MnFe4Pt3 in Pmm2
functional: MACE-MPA-0 (machine-learned potential)
remark: not the ground state
polycrystalline shear modulus in the Voigt-Reuss-Hill approximation: 61.61 GPa
Young's modulus E in the Hill approximation: 165.2 GPa
VRH Poisson's ratio: 0.341
longitudinal acoustic velocity (polycrystalline average): 4.429 km/s
vt (polycrystal): 2.176 km/s
θD^el: 303.5 K

Zr3AlN in Cmcm, no. 63, +3% [001] uniaxial strain, lateral dimensions fixed
functional: MACE-MPA-0 (machine-learned potential)
total energy per atom referenced to zero strain: 11.16 meV per atom
uniaxial stress (+ tensile, − compressive): 6.599 GPa

Nb5As in Cmmm
functional: PET-OMat-S (machine-learned potential)
bulk modulus K: 165 GPa

C16H11ClO in P1, no. 1
functional: SevenNet-l3i5+D3(BJ) (machine-learned potential)
formation enthalpy: -0.10 eV atom⁻¹

InScB2N4 in P3m1, no. 156
functional: vdW-DF
volume per atom: 10.8 Å3/atom

IrCoIn2 in P4/mmm, no. 123
functional: MACE-MPA-0 (machine-learned potential)
lowest zone-center optical phonon frequency (negative if imaginary): 108.0 cm⁻¹

YbMn2Ge2 in I4/mmm, no. 139
functional: PBEsol
remark: not the ground state
volume per atom: 16.1 Å3/atom
expt.: volume = 17.89 Å³/atom (diffraction)

EuZnIn in Imm2, +1.6% biaxial strain in the (001) plane
functional: r2SCAN
volume per atom: 25.6 Å3/atom

MnGaGe in P4/nmm, no. 129
functional: rSCAN
remark: doubtful
volume per atom: 15.1 Å3/atom

AgH4WNSe4 in I-4, no. 82, using the AgH4WNS4 cell parameters
functional: r2SCAN+D3(BJ)
threshold energy for strong absorption (10 per micrometer): 1.622 eV
R(589 nm): 33.11 %
refractive index n (λ = 589 nm): 2.954
k (589 nm): 1.426
refractive index n (λ = 193 nm): 1.864
k (193 nm): 1.182

GeH3BCl5NSi in P21/m, at 1 GPa
functional: PET-OMAD-S+D3(BJ) (machine-learned potential)
volume per atom: 17.3 Å3/atom

BaZrGeO5 in C2/c, no. 15
functional: HLE17
median optical transition energy: 9.506 eV

cubic Laves phase TiCo2
functional: PET-OMat-S (machine-learned potential)
formation enthalpy: -0.31 eV atom⁻¹

Ti4Al2Sn5Ge in Cm, no. 8
functional: vdW-DF-C09
DOS within ~0.4 eV of EF: 0.456 states/eV per atom

Ga2ScB3N6 in P-62m, no. 189, using the Ga2AlB3N6 cell parameters
functional: rev-vdW-DF2
calculated smallest direct gap: 0.986 eV

YZnSn in P63/mmc
functional: LDA
DOS within ~0.2 eV of EF: 0.494 states/eV per atom

Lu6Se5 in C2/m, no. 12
functional: r2SCAN
remark: without LO-TO splitting
highest Γ-point phonon frequency: 199 cm⁻¹

Ag2HgSnSTe3 in Cm, no. 8, +1.6% biaxial strain parallel to (010), zero out-of-plane strain
functional: HSE06
calculated bandgap energy: 0.43 eV

Ta2TiSiC4 in P3m1, no. 156
functional: N12-SX
calculated bandgap energy: 0.00 eV

PbCr3SnO9 in Cc, no. 9
functional: PBE+U
length of lattice vector a: 7.898 Å
lattice parameter b: 17.81 Å
c lattice constant: 6.884 Å
∠(a, c) of the conventional cell: 120.5 degrees

Mg2PdAl in P4/mmm, no. 123
functional: PBEsol
formation enthalpy: -0.37 eV atom⁻¹

Mo3PbO8 in Immm, no. 71
functional: r2SCAN
length of lattice vector a: 6.529 Å
lattice parameter b: 6.675 Å
c lattice constant: 6.915 Å
density: 6.866 g/cm³
average nearest-neighbor distance: 2.000 Å

Zr3TiBi4 in P3m1, no. 156
functional: vdW-DF3-opt1
DOS within ~0.2 eV of EF: 0.579 states/eV per atom

SnPt2S2Se4 in P3m1, no. 156
functional: r2SCAN+D3(BJ)
volume per atom: 21.8 Å3/atom

Ti7Te in Fm-3m, no. 225, external pressure of 6 GPa
functional: r2SCAN
length of lattice vector a: 8.108 Å
density: 5.765 g/cm³
average nearest-neighbor distance: 2.867 Å
shortest Te–X distance (X in the first shell): 2.867 Å
d_max from Te to its first coordination shell: 2.867 Å
dilatation ΔV/V: -4.577 %

Cr3Ni2 in P4/mmm, no. 123
functional: PBEsol
remark: doubtful
density: 8.004 g/cm³
average nearest-neighbor distance: 2.442 Å
length of lattice vector a: 2.876 Å
c lattice constant: 13.71 Å
first-shell ⟨d⟩ at the Cr site: 2.606 Å

CH3BrClF in Pnma
functional: r2SCAN+D3(BJ)
calculated smallest direct gap: 3.021 eV

Bi2TaAsO8 in P2/c
functional: HSE06
calculated smallest direct gap: 4.895 eV

KSbF6 in R-3, no. 148
functional: HISS
lowest zone-center optical phonon frequency (negative if imaginary): 49.38 cm⁻¹

AgCu in P4/mmm, +2% uniaxial strain along [100], other dimensions held
functional: HSE06
remark: doubtful
avg. Fermi velocity vF: 15.20 10⁵ m/s

D03-ordered Fe3Al, -1.2% axial strain in the [111] direction
functional: r2SCAN
net magnetic moment μ: 1.86 Bohr magnetons per atom
expt.: unstrained Fe3Al (Fm-3m): saturation moment per atom = 1.3 μB

Ru2HfGe2 in I4/mmm, no. 139
functional: SevenNet-l3i5 (machine-learned potential)
volume per atom: 16.8 Å3/atom